Rh2Co7Ag3 (space group P3m1) was studied in MACE-MPA-0 (machine-learned potential), where its bulk modulus B_0 equals 159 GPa.

Zr2IrPdNi4Si8 (space group Pm) was studied in PET-OMat-S (machine-learned potential), where its bulk modulus B_0 equals 145 GPa.

Within PBE+D3(BJ), ordered LuSe0.5S0.5 (space group P4/mmm) is found to have a bulk modulus B_0 of 102 GPa.

CdZn5S2O4 (space group P3m1) was studied in LDA, where its bulk modulus B_0 equals 115 GPa.

Within GGA-PBE, monoclinic InGaO3 (space group C2/m) is found to have a bulk modulus B_0 of 131 GPa.

Within rigid-ion Morse (force field), Mg2SiGeO6 (space group R3) is found to have a bulk modulus B_0 of 194 GPa.

Within PET-OMat-S (machine-learned potential), Cs3V2CrF12 (space group Amm2) is found to have a bulk modulus B_0 of 28 GPa.

Within PET-OMAD-S (machine-learned potential), NbWCSi (space group Pmm2) is found to have a bulk modulus B_0 of 227 GPa.

Cd4STeSe2 (space group Pm) was studied in LDA, where its bulk modulus B_0 equals 57 GPa.

Within PET-OMAD-S+D3(BJ) (machine-learned potential), InGa2Se2S (space group Cm) is found to have a bulk modulus B_0 of 37 GPa.

LiCuIn4 (space group I422) was studied in MACE-MPA-0 (machine-learned potential), where its bulk modulus B_0 equals 42 GPa.

Within PET-MAD-S 1.6 (machine-learned potential), PtCuAl4 (space group R-3m) is found to have a bulk modulus B_0 of 107 GPa.

Within WC, perovskite barium tin oxide is found to have a bulk modulus B_0 of 144 GPa. As measured, it has a bulk modulus of 145.8 GPa (polycrystal, 95% dense, ultrasonic pulse-echo).

ordered AlAs0.5P0.5 (space group P4/mmm) was studied in GFN1-xTB (tight binding), where its bulk modulus B_0 equals 90 GPa.

Within SevenNet-0 (machine-learned potential), FeNiGeSi (space group P21) is found to have a bulk modulus B_0 of 150 GPa.

InGa3AlP4As (space group Cm) was studied in PET-OMat-S+D3(BJ) (machine-learned potential), where its bulk modulus B_0 equals 76 GPa.

Within PET-OMAD-S (machine-learned potential), HfTa2C3 (space group I4/mmm) is found to have a bulk modulus B_0 of 281 GPa.

Within PET-OMat-S (machine-learned potential), diamond (carbon) is found to have a bulk modulus B_0 of 424 GPa. In the lab, it shows a bulk modulus of 435 GPa (diamond).

Within r²SCAN, chalcopyrite cadmium germanium diarsenide is found to have a bulk modulus B_0 of 61 GPa. In experiments on it, the bulk modulus is 69.7 GPa.

Within PET-MAD-S 1.6+D3(BJ) (machine-learned potential), Mg2AsBr (space group R3m) is found to have a bulk modulus B_0 of 32 GPa.

CoCu (space group P-6m2) was studied in SevenNet-0 (machine-learned potential), where its bulk modulus B_0 equals 143 GPa.

Within PET-MAD-S 1.6 (machine-learned potential), Ca3Ag3As2P (space group P-62m) is found to have a bulk modulus B_0 of 64 GPa.

Within GGA-PBEsol, InGaTe5 (space group I-4) is found to have a bulk modulus B_0 of 21 GPa.

Bi2PCl2I (space group Pmn2_1) was studied in SevenNet-l3i5+D3(BJ) (machine-learned potential), where its bulk modulus B_0 equals 23 GPa.